Calculated properties

Q: What does r²SCAN give for CeHf7O16 (P1)?
A: The lattice thermal conductivity along a at 300 K by the Boltzmann equation in r2SCAN is 6.14 W/(m K), the lattice thermal conductivity along b at 300 K by the Boltzmann equation in r2SCAN is 6.20 W/(m K), the lattice thermal conductivity along c at 300 K by the Boltzmann equation in r2SCAN is 5.89 W/(m K), the free path beyond which half of the heat is carried at 300 K by the Boltzmann equation in r2SCAN is 54.4 nm, the mean lattice thermal conductivity with one isotope of each element at 300 K by the Boltzmann equation in r2SCAN is 5.91 W/(m K) and the share of the heat-carrying phonons' scattering that is by four-phonon collisions at 300 K by the Boltzmann equation in r2SCAN is 3.7 %.

Q: What does r²SCAN give for Dy₂O₂S (P3̄m1, trigonal)?
A: The lattice thermal conductivity along a at 300 K by the Boltzmann equation in r2SCAN is 17.79 W/(m K), the lattice thermal conductivity along b at 300 K by the Boltzmann equation in r2SCAN is 17.79 W/(m K), the lattice thermal conductivity along c at 300 K by the Boltzmann equation in r2SCAN is 12.05 W/(m K), the free path beyond which half of the heat is carried at 300 K by the Boltzmann equation in r2SCAN is 61.9 nm, the mean lattice thermal conductivity with one isotope of each element at 300 K by the Boltzmann equation in r2SCAN is 16.04 W/(m K) and the share of the heat-carrying phonons' scattering that is by four-phonon collisions at 300 K by the Boltzmann equation in r2SCAN is 4.0 %.

Q: What does r²SCAN give for LuYO₂(O₂) (Cm, monoclinic)?
A: The lattice thermal conductivity along a at 300 K by the Boltzmann equation in r2SCAN is 17.85 W/(m K), the lattice thermal conductivity along b at 300 K by the Boltzmann equation in r2SCAN is 16.75 W/(m K), the lattice thermal conductivity along c at 300 K by the Boltzmann equation in r2SCAN is 12.53 W/(m K), the free path beyond which half of the heat is carried at 300 K by the Boltzmann equation in r2SCAN is 55.5 nm, the mean lattice thermal conductivity with one isotope of each element at 300 K by the Boltzmann equation in r2SCAN is 15.72 W/(m K) and the share of the heat-carrying phonons' scattering that is by four-phonon collisions at 300 K by the Boltzmann equation in r2SCAN is 2.7 %.

Task: estimate the r2SCAN+rVV10 result for SeO₂ (P4₂/mbc, tetragonal).
Answer: lattice thermal conductivity along a at 300 K by the Boltzmann equation in r2SCAN 1.45 W/(m K), lattice thermal conductivity along b at 300 K by the Boltzmann equation in r2SCAN 1.45 W/(m K), lattice thermal conductivity along c at 300 K by the Boltzmann equation in r2SCAN 4.18 W/(m K), free path beyond which half of the heat is carried at 300 K by the Boltzmann equation in r2SCAN 5.9 nm, mean lattice thermal conductivity with one isotope of each element at 300 K by the Boltzmann equation in r2SCAN 2.39 W/(m K) and share of the heat-carrying phonons' scattering that is by four-phonon collisions at 300 K by the Boltzmann equation in r2SCAN 20.2 %

Q: What does r²SCAN give for K₂LiVO₄ (C2/m, monoclinic)?
A: The lattice thermal conductivity along a at 300 K by the Boltzmann equation in r2SCAN is 1.32 W/(m K), the lattice thermal conductivity along b at 300 K by the Boltzmann equation in r2SCAN is 1.08 W/(m K), the lattice thermal conductivity along c at 300 K by the Boltzmann equation in r2SCAN is 1.07 W/(m K), the free path beyond which half of the heat is carried at 300 K by the Boltzmann equation in r2SCAN is 4.1 nm, the mean lattice thermal conductivity with one isotope of each element at 300 K by the Boltzmann equation in r2SCAN is 1.16 W/(m K) and the share of the heat-carrying phonons' scattering that is by four-phonon collisions at 300 K by the Boltzmann equation in r2SCAN is 34.0 %.

Q: What does r²SCAN give for KNaS (Pnma, orthorhombic)?
A: The lattice thermal conductivity along a at 300 K by the Boltzmann equation in r2SCAN is 1.86 W/(m K), the lattice thermal conductivity along b at 300 K by the Boltzmann equation in r2SCAN is 2.35 W/(m K), the lattice thermal conductivity along c at 300 K by the Boltzmann equation in r2SCAN is 1.92 W/(m K), the free path beyond which half of the heat is carried at 300 K by the Boltzmann equation in r2SCAN is 11.9 nm, the mean lattice thermal conductivity with one isotope of each element at 300 K by the Boltzmann equation in r2SCAN is 2.05 W/(m K) and the share of the heat-carrying phonons' scattering that is by four-phonon collisions at 300 K by the Boltzmann equation in r2SCAN is 11.0 %.

Task: estimate the r2SCAN+rVV10 result for MgHgSn₂P₄ (I4̄, tetragonal).
Answer: lattice thermal conductivity along a at 300 K by the Boltzmann equation in r2SCAN 4.81 W/(m K), lattice thermal conductivity along b at 300 K by the Boltzmann equation in r2SCAN 4.81 W/(m K), lattice thermal conductivity along c at 300 K by the Boltzmann equation in r2SCAN 3.84 W/(m K), free path beyond which half of the heat is carried at 300 K by the Boltzmann equation in r2SCAN 125.8 nm, mean lattice thermal conductivity with one isotope of each element at 300 K by the Boltzmann equation in r2SCAN 4.61 W/(m K) and share of the heat-carrying phonons' scattering that is by four-phonon collisions in r2SCAN with dispersion forces at 300 K 21 %

Q: What does r2SCAN+rVV10 give for Bi₃ScS₆ (R3̄, rhombohedral)?
A: The lattice thermal conductivity along a at 300 K by the Boltzmann equation in r2SCAN is 1.42 W/(m K), the lattice thermal conductivity along b at 300 K by the Boltzmann equation in r2SCAN is 1.42 W/(m K), the lattice thermal conductivity along c at 300 K by the Boltzmann equation in r2SCAN is 1.25 W/(m K), the free path beyond which half of the heat is carried at 300 K by the Boltzmann equation in r2SCAN is 45.2 nm, the mean lattice thermal conductivity with one isotope of each element at 300 K by the Boltzmann equation in r2SCAN is 1.36 W/(m K) and the share of the heat-carrying phonons' scattering that is by four-phonon collisions at 300 K by the Boltzmann equation in r2SCAN is 9.7 %.

Q: What does r²SCAN give for Ca2In2O5 (Pnma)?
A: The lattice thermal conductivity along a at 300 K by the Boltzmann equation in r2SCAN is 4.35 W/(m K), the lattice thermal conductivity along b at 300 K by the Boltzmann equation in r2SCAN is 3.71 W/(m K), the lattice thermal conductivity along c at 300 K by the Boltzmann equation in r2SCAN is 3.68 W/(m K), the free path beyond which half of the heat is carried at 300 K by the Boltzmann equation in r2SCAN is 26.9 nm, the mean lattice thermal conductivity with one isotope of each element at 300 K by the Boltzmann equation in r2SCAN is 3.94 W/(m K) and the share of the heat-carrying phonons' scattering that is by four-phonon collisions at 300 K by the Boltzmann equation in r2SCAN is 5.9 %.

Task: estimate the r²SCAN result for Pt₂IrTeSe₅ (P2/m, monoclinic) (remark: without scattering by electrons).
Answer: lattice thermal conductivity along a at 300 K by the Boltzmann equation in r2SCAN 16.92 W/(m K), lattice thermal conductivity along b at 300 K by the Boltzmann equation in r2SCAN 38.17 W/(m K), lattice thermal conductivity along c at 300 K by the Boltzmann equation in r2SCAN 4.38 W/(m K), mean lattice thermal conductivity with one isotope of each element at 300 K by the Boltzmann equation in r2SCAN 20.14 W/(m K) and lattice thermal conductivity in its best direction at 300 K by the Boltzmann equation in r2SCAN 38.17 W/(m K)

Q: What does r2SCAN+rVV10 give for AgIn₂SbTe₂ (I4̄m2, tetragonal)?
A: The lattice thermal conductivity along a at 300 K by the Boltzmann equation in r2SCAN is 2.50 W/(m K), the lattice thermal conductivity along b at 300 K by the Boltzmann equation in r2SCAN is 2.50 W/(m K), the lattice thermal conductivity along c at 300 K by the Boltzmann equation in r2SCAN is 1.55 W/(m K), the free path beyond which half of the heat is carried at 300 K by the Boltzmann equation in r2SCAN is 33.1 nm, the mean lattice thermal conductivity with one isotope of each element at 300 K by the Boltzmann equation in r2SCAN is 2.19 W/(m K) and the share of the heat-carrying phonons' scattering that is by four-phonon collisions at 300 K by the Boltzmann equation in r2SCAN is 31.5 %.

Q: What does r²SCAN give for Cs₂Hg₂ZnSnSb₄ (Pmn2₁, orthorhombic) (remark: without scattering by electrons; metallic, and in good metals electrons carry most of the heat; the lattice part leaves out scattering by electrons, so may be too high)?
A: The lattice thermal conductivity along a at 300 K by the Boltzmann equation in r2SCAN is 0.71 W/(m K), the lattice thermal conductivity along b at 300 K by the Boltzmann equation in r2SCAN is 0.47 W/(m K), the lattice thermal conductivity along c at 300 K by the Boltzmann equation in r2SCAN is 0.45 W/(m K), the mean lattice thermal conductivity with one isotope of each element at 300 K by the Boltzmann equation in r2SCAN is 0.55 W/(m K) and the lattice thermal conductivity in its best direction at 300 K by the Boltzmann equation in r2SCAN is 0.71 W/(m K).

Task: estimate the r2SCAN+rVV10 result for InSiAs (Imm2, orthorhombic).
Answer: lattice thermal conductivity along a at 300 K by the Boltzmann equation in r2SCAN 22.25 W/(m K), lattice thermal conductivity along b at 300 K by the Boltzmann equation in r2SCAN 14.40 W/(m K), lattice thermal conductivity along c at 300 K by the Boltzmann equation in r2SCAN 17.17 W/(m K), free path beyond which half of the heat is carried at 300 K by the Boltzmann equation in r2SCAN 219.8 nm, mean lattice thermal conductivity with one isotope of each element at 300 K by the Boltzmann equation in r2SCAN 18.05 W/(m K) and share of the heat-carrying phonons' scattering that is by four-phonon collisions at 300 K by the Boltzmann equation in r2SCAN 13.7 %

Task: estimate the r²SCAN result for Cs4TlPb2BiO6 (P21).
Answer: lattice thermal conductivity along a at 300 K by the Boltzmann equation in r2SCAN 0.72 W/(m K), lattice thermal conductivity along b at 300 K by the Boltzmann equation in r2SCAN 0.74 W/(m K), lattice thermal conductivity along c at 300 K by the Boltzmann equation in r2SCAN 0.77 W/(m K), free path beyond which half of the heat is carried at 300 K by the Boltzmann equation in r2SCAN 23.6 nm, mean lattice thermal conductivity with one isotope of each element at 300 K by the Boltzmann equation in r2SCAN 0.74 W/(m K) and share of the heat-carrying phonons' scattering that is by four-phonon collisions at 300 K by the Boltzmann equation in r2SCAN 13.3 %

Q: What does r2SCAN+rVV10 give for Ag₂CdSiTe₄ (I4̄, tetragonal)?
A: The lattice thermal conductivity along a at 300 K by the Boltzmann equation in r2SCAN is 0.77 W/(m K), the lattice thermal conductivity along b at 300 K by the Boltzmann equation in r2SCAN is 0.77 W/(m K), the lattice thermal conductivity along c at 300 K by the Boltzmann equation in r2SCAN is 0.70 W/(m K), the free path beyond which half of the heat is carried at 300 K by the Boltzmann equation in r2SCAN is 30.8 nm, the mean lattice thermal conductivity with one isotope of each element at 300 K by the Boltzmann equation in r2SCAN is 0.75 W/(m K) and the share of the heat-carrying phonons' scattering that is by four-phonon collisions at 300 K by the Boltzmann equation in r2SCAN is 30.3 %.

Q: What does r²SCAN give for Pb₄Sn₂TaAsO₁₃ (Pmn2₁, orthorhombic)?
A: The lattice thermal conductivity along a at 300 K by the Boltzmann equation in r2SCAN is 1.21 W/(m K), the lattice thermal conductivity along b at 300 K by the Boltzmann equation in r2SCAN is 1.02 W/(m K), the lattice thermal conductivity along c at 300 K by the Boltzmann equation in r2SCAN is 1.03 W/(m K), the free path beyond which half of the heat is carried at 300 K by the Boltzmann equation in r2SCAN is 1.2 nm, the mean lattice thermal conductivity with one isotope of each element at 300 K by the Boltzmann equation in r2SCAN is 1.09 W/(m K) and the share of the heat-carrying phonons' scattering that is by four-phonon collisions at 300 K by the Boltzmann equation in r2SCAN is 20.0 %.

Task: estimate the r2SCAN+rVV10 result for beta-InSe (P63/mmc).
Answer: lattice thermal conductivity along a at 300 K by the Boltzmann equation in r2SCAN 12.11 W/(m K), lattice thermal conductivity along b at 300 K by the Boltzmann equation in r2SCAN 12.11 W/(m K), lattice thermal conductivity along c at 300 K by the Boltzmann equation in r2SCAN 1.68 W/(m K), free path beyond which half of the heat is carried at 300 K by the Boltzmann equation in r2SCAN 98.6 nm, mean lattice thermal conductivity with one isotope of each element at 300 K by the Boltzmann equation in r2SCAN 8.80 W/(m K) and share of the heat-carrying phonons' scattering that is by four-phonon collisions at 300 K by the Boltzmann equation in r2SCAN 16.0 %
As measured, InSe (γ, R3m) has a thermal conductivity of 8.5 W/(m K) (in the basal plane) and a thermal conductivity of 1.74 W/(m K) (along c).

Q: What does r²SCAN give for chalcopyrite BeSnAs₂?
A: The lattice thermal conductivity along a at 300 K by the Boltzmann equation in r2SCAN is 26.68 W/(m K), the lattice thermal conductivity along b at 300 K by the Boltzmann equation in r2SCAN is 26.68 W/(m K), the lattice thermal conductivity along c at 300 K by the Boltzmann equation in r2SCAN is 24.04 W/(m K), the free path beyond which half of the heat is carried at 300 K by the Boltzmann equation in r2SCAN is 235.9 nm, the mean lattice thermal conductivity with one isotope of each element at 300 K by the Boltzmann equation in r2SCAN is 27.61 W/(m K) and the share of the heat-carrying phonons' scattering that is by four-phonon collisions at 300 K by the Boltzmann equation in r2SCAN is 7.6 %.

Q: What does r²SCAN give for ordered PtSe₀.₅S₀.₅ (P4̄m2, tetragonal)?
A: The lattice thermal conductivity along a at 300 K by the Boltzmann equation in r2SCAN is 51.63 W/(m K), the lattice thermal conductivity along b at 300 K by the Boltzmann equation in r2SCAN is 51.63 W/(m K), the lattice thermal conductivity along c at 300 K by the Boltzmann equation in r2SCAN is 43.84 W/(m K), the free path beyond which half of the heat is carried at 300 K by the Boltzmann equation in r2SCAN is 222.7 nm, the mean lattice thermal conductivity with one isotope of each element at 300 K by the Boltzmann equation in r2SCAN is 50.02 W/(m K) and the share of the heat-carrying phonons' scattering that is by four-phonon collisions at 300 K by the Boltzmann equation in r2SCAN is 8.8 %.

Task: estimate the r2SCAN+rVV10 result for Cd₂ZnSe₃ (Imm2, orthorhombic).
Answer: lattice thermal conductivity along a at 300 K by the Boltzmann equation in r2SCAN 5.53 W/(m K), lattice thermal conductivity along b at 300 K by the Boltzmann equation in r2SCAN 4.71 W/(m K), lattice thermal conductivity along c at 300 K by the Boltzmann equation in r2SCAN 5.00 W/(m K), free path beyond which half of the heat is carried at 300 K by the Boltzmann equation in r2SCAN 129.9 nm, mean lattice thermal conductivity with one isotope of each element at 300 K by the Boltzmann equation in r2SCAN 5.16 W/(m K) and share of the heat-carrying phonons' scattering that is by four-phonon collisions at 300 K by the Boltzmann equation in r2SCAN 24.6 %
As measured, Cd2ZnSe3 (alloy, P63mc) has a thermal conductivity of 2.449 W/(m K) (295 K, photopyroelectric diffusivity and effusivity).

Q: What does r²SCAN give for BeGa2O4 (Pnma)?
A: The lattice thermal conductivity along a at 300 K by the Boltzmann equation in r2SCAN is 7.22 W/(m K), the lattice thermal conductivity along b at 300 K by the Boltzmann equation in r2SCAN is 10.92 W/(m K), the lattice thermal conductivity along c at 300 K by the Boltzmann equation in r2SCAN is 14.00 W/(m K), the free path beyond which half of the heat is carried at 300 K by the Boltzmann equation in r2SCAN is 54.3 nm, the mean lattice thermal conductivity with one isotope of each element at 300 K by the Boltzmann equation in r2SCAN is 10.84 W/(m K) and the share of the heat-carrying phonons' scattering that is by four-phonon collisions at 300 K by the Boltzmann equation in r2SCAN is 5.3 %.

Q: What does r²SCAN give for BeTe (F4̄3m, cubic)?
A: The lattice thermal conductivity along a at 300 K by the Boltzmann equation in r2SCAN is 77.32 W/(m K), the lattice thermal conductivity along b at 300 K by the Boltzmann equation in r2SCAN is 77.32 W/(m K), the lattice thermal conductivity along c at 300 K by the Boltzmann equation in r2SCAN is 77.32 W/(m K), the free path beyond which half of the heat is carried at 300 K by the Boltzmann equation in r2SCAN is 163.0 nm, the mean lattice thermal conductivity with one isotope of each element at 300 K by the Boltzmann equation in r2SCAN is 152.65 W/(m K) and the share of the heat-carrying phonons' scattering that is by four-phonon collisions at 300 K by the Boltzmann equation in r2SCAN is 10.1 %.

Q: What does r2SCAN+rVV10 give for NbS₃-I?
A: The lattice thermal conductivity along a at 300 K by the Boltzmann equation in r2SCAN is 14.85 W/(m K), the lattice thermal conductivity along b at 300 K by the Boltzmann equation in r2SCAN is 21.19 W/(m K), the lattice thermal conductivity along c at 300 K by the Boltzmann equation in r2SCAN is 1.80 W/(m K), the free path beyond which half of the heat is carried at 300 K by the Boltzmann equation in r2SCAN is 55.1 nm, the mean lattice thermal conductivity with one isotope of each element at 300 K by the Boltzmann equation in r2SCAN is 12.63 W/(m K) and the share of the heat-carrying phonons' scattering that is by four-phonon collisions at 300 K by the Boltzmann equation in r2SCAN is 11.2 %.

Task: estimate the r²SCAN result for GaAlTeO₆ (P4̄2₁m, tetragonal).
Answer: lattice thermal conductivity along a at 300 K by the Boltzmann equation in r2SCAN 21.91 W/(m K), lattice thermal conductivity along b at 300 K by the Boltzmann equation in r2SCAN 21.91 W/(m K), lattice thermal conductivity along c at 300 K by the Boltzmann equation in r2SCAN 24.80 W/(m K), free path beyond which half of the heat is carried at 300 K by the Boltzmann equation in r2SCAN 89.5 nm, mean lattice thermal conductivity with one isotope of each element at 300 K by the Boltzmann equation in r2SCAN 23.35 W/(m K) and share of the heat-carrying phonons' scattering that is by four-phonon collisions at 300 K by the Boltzmann equation in r2SCAN 2.4 %

Q: What does r²SCAN give for RbSn3Sb3 (Cmc21)?
A: The lattice thermal conductivity along a at 300 K by the Boltzmann equation in r2SCAN is 1.25 W/(m K), the lattice thermal conductivity along b at 300 K by the Boltzmann equation in r2SCAN is 0.19 W/(m K), the lattice thermal conductivity along c at 300 K by the Boltzmann equation in r2SCAN is 0.32 W/(m K), the free path beyond which half of the heat is carried at 300 K by the Boltzmann equation in r2SCAN is 9.9 nm, the mean lattice thermal conductivity with one isotope of each element at 300 K by the Boltzmann equation in r2SCAN is 0.59 W/(m K) and the share of the heat-carrying phonons' scattering that is by four-phonon collisions at 300 K by the Boltzmann equation in r2SCAN is 17.9 %.

Task: estimate the r²SCAN result for CsGaP2 (P21/c).
Answer: lattice thermal conductivity along a at 300 K by the Boltzmann equation in r2SCAN 2.61 W/(m K), lattice thermal conductivity along b at 300 K by the Boltzmann equation in r2SCAN 2.39 W/(m K), lattice thermal conductivity along c at 300 K by the Boltzmann equation in r2SCAN 0.77 W/(m K), free path beyond which half of the heat is carried at 300 K by the Boltzmann equation in r2SCAN 17.6 nm, mean lattice thermal conductivity with one isotope of each element at 300 K by the Boltzmann equation in r2SCAN 1.90 W/(m K) and share of the heat-carrying phonons' scattering that is by four-phonon collisions at 300 K by the Boltzmann equation in r2SCAN 7.9 %

Task: estimate the r2SCAN+rVV10 result for PbSn2GeTe4 (Cm).
Answer: lattice thermal conductivity along a at 300 K by the Boltzmann equation in r2SCAN 0.71 W/(m K), lattice thermal conductivity along b at 300 K by the Boltzmann equation in r2SCAN 1.03 W/(m K), lattice thermal conductivity along c at 300 K by the Boltzmann equation in r2SCAN 0.85 W/(m K), free path beyond which half of the heat is carried at 300 K by the Boltzmann equation in r2SCAN 8.5 nm, mean lattice thermal conductivity with one isotope of each element at 300 K by the Boltzmann equation in r2SCAN 0.85 W/(m K) and share of the heat-carrying phonons' scattering that is by four-phonon collisions at 300 K by the Boltzmann equation in r2SCAN 16.0 %

Task: estimate the r²SCAN result for Mg2SiO4 (Cmc21).
Answer: lattice thermal conductivity along a at 300 K by the Boltzmann equation in r2SCAN 14.03 W/(m K), lattice thermal conductivity along b at 300 K by the Boltzmann equation in r2SCAN 6.77 W/(m K), lattice thermal conductivity along c at 300 K by the Boltzmann equation in r2SCAN 9.03 W/(m K), free path beyond which half of the heat is carried at 300 K by the Boltzmann equation in r2SCAN 18.9 nm, mean lattice thermal conductivity with one isotope of each element at 300 K by the Boltzmann equation in r2SCAN 10.06 W/(m K) and share of the heat-carrying phonons' scattering that is by four-phonon collisions at 300 K by the Boltzmann equation in r2SCAN 8.3 %
In experiments on Mg2SiO4 (forsterite, Pnma), the thermal conductivity is 5.06 W/(m K) and the thermal conductivity is 3.3 W/(m K) (ceramic).

Task: estimate the r²SCAN result for ordered Sn₀.₂₅Ge₀.₅Si₀.₂₅ (I4̄2d, tetragonal).
Answer: lattice thermal conductivity along a at 300 K by the Boltzmann equation in r2SCAN 30.38 W/(m K), lattice thermal conductivity along b at 300 K by the Boltzmann equation in r2SCAN 30.38 W/(m K), lattice thermal conductivity along c at 300 K by the Boltzmann equation in r2SCAN 25.97 W/(m K), free path beyond which half of the heat is carried at 300 K by the Boltzmann equation in r2SCAN 404.7 nm, mean lattice thermal conductivity with one isotope of each element at 300 K by the Boltzmann equation in r2SCAN 33.14 W/(m K) and share of the heat-carrying phonons' scattering that is by four-phonon collisions at 300 K by the Boltzmann equation in r2SCAN 9.1 %

Q: What does r2SCAN+rVV10 give for Cs₂Cd₃Te₄ (P4₂/mcm, tetragonal)?
A: The lattice thermal conductivity along a at 300 K by the Boltzmann equation in r2SCAN is 0.75 W/(m K), the lattice thermal conductivity along b at 300 K by the Boltzmann equation in r2SCAN is 0.75 W/(m K), the lattice thermal conductivity along c at 300 K by the Boltzmann equation in r2SCAN is 0.54 W/(m K), the free path beyond which half of the heat is carried at 300 K by the Boltzmann equation in r2SCAN is 14.5 nm, the mean lattice thermal conductivity with one isotope of each element at 300 K by the Boltzmann equation in r2SCAN is 0.68 W/(m K) and the share of the heat-carrying phonons' scattering that is by four-phonon collisions at 300 K by the Boltzmann equation in r2SCAN is 14.8 %.

Task: estimate the r2SCAN+rVV10 result for In2AsP (P-4m2).
Answer: lattice thermal conductivity along a at 300 K by the Boltzmann equation in r2SCAN 38.68 W/(m K), lattice thermal conductivity along b at 300 K by the Boltzmann equation in r2SCAN 38.68 W/(m K), lattice thermal conductivity along c at 300 K by the Boltzmann equation in r2SCAN 36.00 W/(m K), free path beyond which half of the heat is carried at 300 K by the Boltzmann equation in r2SCAN 949.9 nm, mean lattice thermal conductivity with one isotope of each element at 300 K by the Boltzmann equation in r2SCAN 37.89 W/(m K) and share of the heat-carrying phonons' scattering that is by four-phonon collisions at 300 K by the Boltzmann equation in r2SCAN 33.0 %

Q: What does r2SCAN+rVV10 give for Se₂S (C2, monoclinic)?
A: The lattice thermal conductivity along a at 300 K by the Boltzmann equation in r2SCAN is 0.52 W/(m K), the lattice thermal conductivity along b at 300 K by the Boltzmann equation in r2SCAN is 0.56 W/(m K), the lattice thermal conductivity along c at 300 K by the Boltzmann equation in r2SCAN is 2.25 W/(m K), the free path beyond which half of the heat is carried at 300 K by the Boltzmann equation in r2SCAN is 9.6 nm, the mean lattice thermal conductivity with one isotope of each element at 300 K by the Boltzmann equation in r2SCAN is 1.12 W/(m K) and the share of the heat-carrying phonons' scattering that is by four-phonon collisions at 300 K by the Boltzmann equation in r2SCAN is 11.4 %.